[SevenNet-l3i5 (machine-learned potential)] NaCrN2 [I-42d], -0.8% biaxial strain in the (001) plane: energy relative to the unstrained cell = 0.380 meV/atom, mean in-plane stress, positive in tension = -0.575 GPa
[PET-MAD-S 1.6 (machine-learned potential)] BaSb2 [P6/mmm] (remark: without LO-TO splitting): top optical phonon = 103 cm-1
[r2SCAN+rVV10+SOC] NbMoTe4 [Cm] (remark: doubtful: it includes the strain energy of another functional's geometry): energy of formation = -0.41 eV/atom
[SCAN] Ti₃Nb₂Ru₅ [No. 10], +1.6% uniaxial strain along [100]: calculated band gap = 0.00 eV
[optB88-vdW] TaNbO₅ [No. 10], -2.4% biaxial strain in the (001) plane: calculated band gap = 2.80 eV
[DFT (LDA)] klockmannite CuSe [P63/mmc], -2.4% biaxial strain in the (0001) plane: volume = 18.2 Å³/atom; vs experimental value: unstrained CuSe (P63/mmc): volume = 19.31 Å³/atom (diffraction)
[hybrid DFT (HSE06)] Y₂ScAlO₆ [No. 187]: calculated band gap = 4.90 eV
[PET-OMAD-S (machine-learned potential)] GeBiSbTe₄, isolated sheet: lowest optical phonon at the zone centre (negative if imaginary) = 31.46 cm⁻¹
[DFT-PBEsol] gray antimony (Sb), +2.25% biaxial strain in the (11-20) plane, other dimensions held (remark: doubtful: the k-mesh, or the interpolation on it, may be too coarse): density of states within about 0.2 eV of the Fermi level = 0.066 states/eV per atom
[DFT-PBEsol] PbSiGe₂ [No. 115]: density of states within about 0.2 eV of the Fermi level = 0.090 states/eV per atom
[DFT (r2SCAN)] Pb₂STe [No. 25], +3% biaxial strain in the (100) plane, other dimensions held: mean distance to the nearest neighbour = 2.980 Å, shortest distance from S to its first shell of neighbours = 2.823 Å, longest distance from S to its first shell of neighbours = 3.713 Å
[PBE+D4] zincblende cadmium telluride [No. 216]: volume = 35.1 Å³/atom; vs experimental value: volume = 34.01 Å³/atom (diffraction)
[DFT (r2SCAN)] Zr₄WC₅ [No. 166]: density of states within about 0.2 eV of the Fermi level = 0.210 states/eV per atom
[PET-OMat-S (machine-learned potential)] Ti₃Co₃SiGe₂ [No. 189]: bulk modulus = 168 GPa
[DFT (r2SCAN)] La₅Pb₃Br [No. 193], on the lattice of La5Pb3Cl: lowest optical phonon at the zone centre (negative if imaginary) = 34.40 cm⁻¹
[DFT (r2SCAN)] YBiH₂O₄ [No. 6]: mean electron mass = 0.51 m_e
[MACE-MPA-0 (machine-learned potential)] ScGaAs₂O₈ [No. 81]: elastic constant C44 = 10.08 GPa
[GFN1-xTB (tight binding)] TiSi5N8 [I-4]: calculated band gap = 1.29 eV
[AM05] BeHg₃Zn₂S₆ [No. 8] (remark: doubtful: it includes the strain energy of another functional's geometry): energy of formation = -0.42 eV/atom
[DFT-PBE] LaCrGe₃ [No. 194], +3% uniaxial strain along [11-20]: volume = 19.6 Å³/atom; vs experimental value: unstrained LaCrGe3 (P63/mmc): volume = 19.20 Å³/atom (295 K, diffraction)
[PBE+D3(BJ)] In₂PI [No. 156]: density of states within about 0.4 eV of the Fermi level = 0.200 states/eV per atom
[PET-OMAD-S (machine-learned potential)] InGa₂AlO₆ [No. 146], R3 order with 54% unlike pairs: volume = 10.1 Å³/atom
[r2SCAN+rVV10] Fe₈Co₇Ni [No. 123], -1% biaxial strain in the (001) plane: net moment = 2.32 μB/atom
[GFN1-xTB (tight binding)] Bi₂TeSe [No. 156], -1% biaxial strain in the (0001) plane: volume = 28.6 Å³/atom